First-principles data

* ordered Hf₀.₅Zr₀.₅O₂ [P4̄m2]: PBE0 calculated smallest direct gap 6.819 eV
* cubic ZrO2 [Fm-3m]: DFT (LDA) calculated smallest direct gap 3.798 eV; vs experimental value: ZrO2 (monoclinic, P21/c): smallest direct gap = 5.3 eV (electron energy loss spectroscopy)
* InGaN2 [P3m1]: DFT-PBEsol (remark: doubtful: the gap is so narrow that the bands may be crossed or inverted) calculated smallest direct gap 0.083 eV; vs experimental value: In0.5Ga0.5N (alloy, wurtzite, P63mc): band gap = 1.75 eV (film, 295 K, optical absorption)
* Cd₅ZnS₃Se₃ [P3m1]: PBE+D4 calculated smallest direct gap 0.635 eV
* BaPbPBr [Pmm2]: AM05 (remark: doubtful: the gap is so narrow that the bands may be crossed or inverted) calculated smallest direct gap 1.026 eV
* half-Heusler titanium nickel tin, (001) biaxial strain, ε = +2.25%: rev-vdW-DF2 calculated smallest direct gap 0.980 eV
* aluminum niobate [P4̄m2], fixed ScNbO₄ cell: DFT-HSE06 calculated smallest direct gap 2.995 eV
* CaZn₃O₄ [I4̄2m], +1% [100] uniaxial strain: DFT-PBEsol calculated smallest direct gap 1.433 eV
* Mg₄ZrTiO₈ [C2/m]: DFT-PBE calculated smallest direct gap 2.995 eV
* YInF₆ [P4/mmm], (110) biaxial strain, ε = -0.75%: HSE06@PBE calculated smallest direct gap 7.306 eV
* In₃GaTeSe₃ [Cm], uniaxially strained by +2% along [001], zero transverse strain: HSE06@PBE calculated smallest direct gap 0.703 eV
* naquite (iron monosilicide), external pressure of 12 GPa: GW (G₀W₀@PBE) (remark: doubtful: the step to a band edge, which was taken from another method's bands, may not hold here) calculated smallest direct gap 0.195 eV; vs experimental value: FeSi (P213) at ambient pressure: smallest direct gap = 0.08 eV (single crystal, 4.2 K, infrared reflectivity and THz spectroscopy)
* SnZnO₂ [P3m1], external pressure of 10 GPa: DFT (LDA) (remark: doubtful: the gap is so narrow that the bands may be crossed or inverted) calculated smallest direct gap 0.090 eV
* Na2CO3 [P63/mmc]: DFT-PBE calculated smallest direct gap 3.192 eV
* Ga5AlP6 [Cm]: GW (G₀W₀@PBE) calculated smallest direct gap 2.545 eV
* tetragonal BTO [P4mm], (110) biaxial strain, ε = +1.6%: TASK calculated smallest direct gap 2.958 eV; vs experimental value: unstrained BaTiO3 (P4mm): smallest direct gap = 3.05 eV (298 K, optical absorption)